Crystal  Space group  System  Method  Result  observed
BClN2Zr  No. 119  -  PET-MAD-S 1.6 (machine-learned potential)  mean atomic volume 13.8 Å³/atom  -
BaMn2Ni2O8  No. 148  -  PBE+U  mean atomic volume 12.8 Å³/atom  -
barium hexafluorogermanate (BaGeF6)  No. 166  ε_biax = +1.6% in the (0001) plane  WC  mean atomic volume 14.2 Å³/atom  unstrained BaGeF6 (R-3m): volume 13.63 Å³/atom (diffraction)
Ba2BrCuO2  No. 166  at the lattice parameters of Sr2CuO2Br  PBEsol  lowest zone-center optical phonon frequency (negative if imaginary) 52.80 1/cm  -